With r2SCAN meta-GGA, we obtain for potassium copper arsenide (K3Cu3As2) in R-3m, rhombohedral ((0001) plane strained biaxially by +3%) a computed minimum direct band gap of 1.510 eV.
Calculations on iridium hafnium tantalum oxide (IrHf2TaO8) in Cmm2, orthorhombic with TPSS yield a computed band gap of 0.84 eV.
With MS2, we obtain for BaSrTi2O6 in P4/mmm (on the lattice of BaSrHf2O6) a computed band gap of 1.87 eV. As measured, Ba0.5Sr0.5TiO3 (alloy, Pm-3m) has an optical gap of 3.2 eV (film, spin-coated at 8000 rpm on Si, annealed at 850 C, Tauc plot from reflectance).
Calculations on Y2Ti2O5S2 in I4/mmm (at 12 GPa) with r2SCAN meta-GGA yield a cell volume per atom of 13.9 Å3/atom.
Calculations on GaN in P63/mmc with rev-vdW-DF2 (remark: doubtful) yield a c-axis length of 7.120 Å.
With r2SCAN meta-GGA, we obtain for the Ni-Sn compound Ni2Sn in P6_3/mmc, hexagonal a ΔHf of -0.11 eV atom⁻¹.
With DFT (PBE), we obtain for Cu1 I1 In1 P1 in I2_12_12_1, orthorhombic (strained +1.5% in shear between [010] and [001]) (remark: doubtful: the gap is so narrow that the bands may be inverted) a directional harmonic mean hole mass ⟨1/mh*⟩⁻¹ of 0.177 m0.
Calculations on dicobalt silicide in P-62m, hexagonal with DFT (PBEsol) yield a ΔHf of -0.41 eV atom⁻¹. Experiment gives Co2Si (Co2Si type, orthorhombic, Pnma) a formation enthalpy of -27.6 kcal/mol.
Calculations on a 2D sheet of S1 Se1 Te2 Ti2 (biaxial strain ε∥ = -0.5%) with HSE03 yield a computed band gap of 0.00 eV.
With EAM (force field), we obtain for the Fe-Pt-Ni compound FePtNi6 in Fm-3m, cubic an isotropic aggregate VP of 5.084 km s⁻¹, a transverse wave speed cT in a polycrystalline solid of 2.544 km s⁻¹ and a Debye temperature (elastic) of 381.2 K.
With DFT (PBEsol), we obtain for hcp iridium in P6_3/mmc, hexagonal a lowest optical phonon frequency at Γ (imaginary shown as negative) of 126.1 cm-1.
With DFT-LDA, we obtain for calcium zirconium cobalt silicide (CaZrCo4Si4) in C2/m, monoclinic (under uniaxial strain of -2.25% in the [010] direction) (remark: doubtful: the average over energy may be far from the value at the Fermi level itself, and can even change the other way) an average DOS within approximately ±0.2 eV of the Fermi level of 0.551 states/eV per atom.
With DFT (PBEsol), we obtain for O6 Pt3 Te1 in R3, rhombohedral (in the unit cell of Ni3TeO6) an average nearest-neighbor distance ⟨dNN⟩ of 2.001 Å and a mean distance between the platinum site and the 6 closest atoms of 2.106 Å.
With DFT (PBEsol), we obtain for Ge1 S4 Si1 in I-4, tetragonal a bulk modulus B0 of 24 GPa.
Calculations on the Pd-Ni compound PdNi in Pm-3m, cubic with DFT-LDA (remark: doubtful: it includes the strain energy of another functional's geometry) yield a ΔE (vs. C2/m phase) of 53.02 meV per atom.
With DFT (PBEsol), we obtain for CuPt-ordered Ga2PAs ((0001) plane strained biaxially by -1%) a computed band gap of 1.04 eV. As measured, unstrained Ga2PAs (alloy, F-43m) has a band gap of 2.0 eV (300 K).
With MACE-MPA-0 (machine-learned potential), we obtain for titanium chromium aluminum carbide (TiCr3Al2C2) in P3m1, trigonal (+3% strain along the [11-20] axis, no transverse cell relaxation) a ΔE vs. the undeformed cell of 9.638 meV per atom and a uniaxial stress (tension positive) of 8.521 GPa.
With DFT (PBE), we obtain for high quartz (silica) (under uniaxial strain of -2% in the [11-20] direction) a cell volume per atom of 13.9 Å3/atom. In the lab, unstrained SiO2 (P6222) shows a volume of 13.23 Å³/atom (diffraction).
Calculations on C2 Hf1 Si1 in R3m, rhombohedral with DFT (PBE) yield a cell volume per atom of 13.4 Å3/atom.
With PET-OMat-S (machine-learned potential), we obtain for tantalum niobium carbide (TaNbC2) in P-6m2, hexagonal a cell volume per atom of 13.3 Å3/atom.
With PET-OMat-S (machine-learned potential), we obtain for Ge3 Si2 Sn1 in I-4m2, tetragonal (remark: without LO-TO splitting) a highest phonon wavenumber at q = 0 (without LO–TO splitting) of 370 cm-1.
Calculations on aluminum indium nitride (AlInN2) in R-3m, rhombohedral with GW (G0W0 from PBE) yield a computed band gap of 2.87 eV. Experiment gives Al0.5In0.5N (alloy, wurtzite, P63mc) an optical gap of 2.56 eV (film, sputtered on sapphire, degenerate n-type 10^20-10^21 cm-3, Burstein-Moss shifted).
With DFT (PBEsol), we obtain for Ge2 Ru6 Si1 in P-6, hexagonal a cell volume per atom of 13.8 Å3/atom.
Calculations on As3 Bi1 Ga7 N3 in R3m, rhombohedral with MACE-MPA-0 (machine-learned potential) yield an elastic stiffness constant C44 of 12.42 GPa.
With DFT (PBEsol), we obtain for rubidium potassium sulfide (RbKS3) in Cmc2_1, orthorhombic (under uniaxial strain of -3% in the [001] direction) a length of lattice vector a of 7.396 Å, a lattice constant b of 10.11 Å, a c-axis length of 7.252 Å, a ρ of 2.705 g/cc, an average nearest-neighbor distance ⟨dNN⟩ of 2.529 Å and a shortest K–X distance (X in the first shell) of 3.126 Å.
Calculations on Co2CuAl3 in C2/m with r2SCAN meta-GGA yield an average DOS within approximately ±0.2 eV of the Fermi level of 0.596 states/eV per atom, a spin polarisation of the electronic states near the Fermi level of -42.08 % and a largest atomic spin magnetic moment of 1.189 μB.
With DFT (PBEsol), we obtain for S5 Se1 Zn6 in P3m1, trigonal ((0001) plane strained biaxially by -1.5%) an average electron effective mass of 0.16 m0.
Calculations on magnesium thioaluminate in Fd-3m, cubic ((001) plane strained biaxially by +1%) with DFT (PBEsol) yield a ΔE vs. the undeformed cell of 0.897 meV per atom and an average in-plane normal stress (+ tensile, − compressive) of 0.815 GPa.
With r2SCAN meta-GGA, we obtain for Al1 As2 Ga3 P2 in Cm, monoclinic a lowest optical phonon frequency at Γ (imaginary shown as negative) of 70.77 cm-1.
With SevenNet-l3i5 (machine-learned potential), we obtain for HfWN2 in P-6 a lowest optical phonon frequency at Γ (imaginary shown as negative) of 90.86 cm-1.
With PET-OMat-S (machine-learned potential), we obtain for lutetium silver sulfide (LuAgS2) in I4_1/amd, tetragonal ((100) plane strained biaxially by +0.8%) a ΔE vs. the undeformed cell of 0.418 meV per atom and an average in-plane normal stress (+ tensile, − compressive) of 0.679 GPa.
With DFT (PBEsol), we obtain for NaTi2CAs in P4mm (-1.2% uniaxial strain along [100]) a c-axis length of 5.867 Å, a ρ of 3.599 g/cc, an average nearest-neighbor distance ⟨dNN⟩ of 2.249 Å, a shortest C–X distance (X in the first shell) of 2.063 Å, a first-shell C bond distance (max.) of 2.086 Å and a mean lateral strain ε_lat of 0.451 %.